Calculated properties

[PET-OMat-S (machine-learned potential)] rhombohedral Y4Se3 (R-3m, rhombohedral): cell volume per atom = 26 Å³ per atom
[PBEsol] Hf2ZrTiSi4 (Pm), +1.5% biaxial strain in the (100) plane: cell volume per atom = 17 Å³ per atom
[PET-OMat-S (machine-learned potential)] trigonal CdZnO2 (P3m1, trigonal): cell volume per atom = 15 Å³ per atom
[Stillinger-Weber (force field)] HgZn3S4 (Pm), +2% biaxial strain in the (010) plane: cell volume per atom = 21 Å³ per atom
[PET-MAD-S 1.6 (machine-learned potential)] rhombohedral PbSnBi2 (R3m, rhombohedral): cell volume per atom = 43 Å³ per atom
[PET-OMat-S (machine-learned potential)] CaMg2N2 (P-3m1): cell volume per atom = 13 Å³ per atom
[PET-OMAD-S (machine-learned potential)] rhombohedral Ni3Cu3In2 (R3m, rhombohedral), under an applied pressure of 3 GPa: cell volume per atom = 13 Å³ per atom
[PET-MAD-S 1.6+D3(BJ) (machine-learned potential)] Ga2O3 (Pbcn): cell volume per atom = 9 Å³ per atom [expt.: Ga2O3 (C2/m): volume 10.44 Å³/atom (273 K, diffraction)]
[PBEsol] GeSSe (C2), I212121 order: cell volume per atom = 25 Å³ per atom
[PBEsol] monoclinic PtPdNi2Si4 (Pm, monoclinic), -1% (010) biaxial strain: cell volume per atom = 13 Å³ per atom
[PET-OMAD-S (machine-learned potential)] TaNbC2 (R-3m): cell volume per atom = 11 Å³ per atom
[PBE] tetragonal LaRhGe3 (I4mm, tetragonal): cell volume per atom = 21 Å³ per atom
[r2SCAN] hexagonal MoZrN2 (P6_3/mmc, hexagonal): cell volume per atom = 11 Å³ per atom
[PBE+U] monoclinic GdCdO2Br (P2_1/m, monoclinic): cell volume per atom = 23 Å³ per atom
[PBEsol] hexagonal Mn4SeTe3 (P-6m2, hexagonal) (remark: not the ground state): cell volume per atom = 20 Å³ per atom
[PET-OMAD-S (machine-learned potential)] orthorhombic tantalum pentoxide (Pmmn, orthorhombic), -1.5% [010] uniaxial strain: cell volume per atom = 14 Å³ per atom [expt.: unstrained Ta2O5 (Pmmm): volume 12.73 Å³/atom (diffraction)]